Computed values

At the DFT (PBEsol) level, La6ZnGeC2 [No. 123] shows a lattice constant a of 5.089 Å, a lattice constant c of 10.19 Å, a density of 6.263 g/cm³ and a mean distance to the nearest neighbour of 2.752 Å.

According to DFT (PBEsol), TiBiAl2O6 [No. 146] (shear strain of +4.5% between the [11-20] and [1-100] directions) has a net magnetic moment of 0.10 μB/atom.

At the DFT (PBEsol) level, Ti4C3 [No. 166] (-3% equibiaxial strain in (10-10)) shows a volume of 12.1 Å³/atom.

As measured, GaSb (F-43m) has a band gap of 0.7 eV (zincblende, 300 K). At the DFT (LDA) level, zinc-blende GaSb [F-43m] shows a calculated smallest direct gap of 0.148 eV.